First-principles data

zinc-blende CdTe [F-43m], +1% biaxial strain in the (111) plane
functional: PET-MAD-S 1.6+D3(BJ) (machine-learned potential)
remark: without LO-TO splitting
highest zone-center phonon: 136 cm⁻¹
experiment: unstrained CdTe (F-43m): highest zone-centre phonon = 141 cm⁻¹ (Raman scattering)

Al
functional: PBEsol
density of states within about 0.2 eV of the Fermi level: 0.391 states/eV per atom
mean Fermi velocity: 14.95 10⁵ m/s
shear modulus (Hill average): 34.64 GPa
Young's modulus (Hill average): 91.23 GPa
elastic constant C11: 122.0 GPa
elastic constant C12: 63.52 GPa
experiment: shear modulus = 24.5 GPa, Young's modulus = 70 GPa (thin rod), C11 = 108 GPa (fcc), C12 = 60.9 GPa (fcc, single crystal, 298 K)

In$_{2}$NP [P3m1, trigonal]
functional: r2SCAN
density of states within about 0.2 eV of the Fermi level: 0.097 states/eV per atom

Ge7C [P-43m]
functional: GFN1-xTB (tight binding)
density of states within about 0.2 eV of the Fermi level: 0.093 states/eV per atom
shear modulus (Hill average): 36.43 GPa
Young's modulus (Hill average): 95.48 GPa
elastic constant C11: 125.3 GPa
elastic constant C12: 63.18 GPa
elastic constant C44: 40.51 GPa

Zn4HgS5 [I-4m2]
functional: Stillinger-Weber (force field)
lowest optical phonon at the zone centre (negative if imaginary): 45.41 cm⁻¹

Ta$_{3}$NbN$_{4}$O$_{4}$ [Cm, monoclinic], -3% biaxial strain parallel to (100), zero out-of-plane strain
functional: PBEsol
theoretical band gap: 2.01 eV

BiTeCl [P6$_{3}$mc, hexagonal], under biaxial strain of +4.5% in the (0001) plane
functional: GW (G₀W₀@PBE)
theoretical smallest direct gap: 1.364 eV
experiment: unstrained BiTeCl (polar hexagonal layered, P63mc): band gap = 0.7 eV (optical spectroscopy)

CoRhPdSn [F$\bar{4}$3m, cubic], under 15 GPa pressure
functional: PBEsol
density of states within about 0.2 eV of the Fermi level: 1.280 states/eV per atom
mean Fermi velocity: 2.057 10⁵ m/s
spin polarisation near the Fermi level: -62.34 %
largest spin moment on one atom: 1.559 μB

In$_{2}$Ga$_{6}$TeSe$_{7}$ [P3m1, trigonal], +3.6% [1$\bar{1}$00]/[0001] shear strain
functional: LDA
electron effective mass: 0.07 electron masses

Na$_{4}$ZrCO$_{6}$ [C2, monoclinic], +3% biaxial strain parallel to (010), zero out-of-plane strain
functional: PBE
energy relative to the unstrained cell: 6.279 meV/atom
mean in-plane stress, positive in tension: 2.430 GPa

FeBi [Cmcm, orthorhombic]
functional: rev-vdW-DF2
remark: not the ground state
magnetic moment: 0.00 μB per atom

Co$_{6}$TiSiGe$_{5}$ [P6mm, hexagonal]
functional: PBE
density of states within about 0.4 eV of the Fermi level: 0.730 states/eV per atom
spin polarisation near the Fermi level: -1.10 %
largest spin moment on one atom: 0.172 μB

ordered AlAs$_{0.5}$Sb$_{0.5}$ [P$\bar{4}$m2, tetragonal], +2% biaxial strain parallel to (001), zero out-of-plane strain
functional: HSE06
theoretical band gap: 1.31 eV

BaSr$_{2}$Pb$_{3}$O$_{9}$ [P$\bar{3}$m1, trigonal]
functional: MACE-MPA-0 (machine-learned potential)
formation energy: -1.79 eV per atom

2H delafossite AgAlO$_{2}$, +4.5% biaxial strain parallel to (0001), zero out-of-plane strain
functional: GW (G₀W₀@PBEsol)
theoretical band gap: 2.70 eV
experiment: unstrained AgAlO2 (orthorhombic β, Pna21): band gap = 2.95 eV

TaSiGe$_{2}$ [P$\bar{4}$m2, tetragonal]
functional: PBE
density of states within about 0.2 eV of the Fermi level: 0.763 states/eV per atom
elastic constant C11: 84.83 GPa
elastic constant C12: 49.87 GPa
elastic constant C13: 65.45 GPa
elastic constant C33: 127.8 GPa
elastic constant C44: -11.71 GPa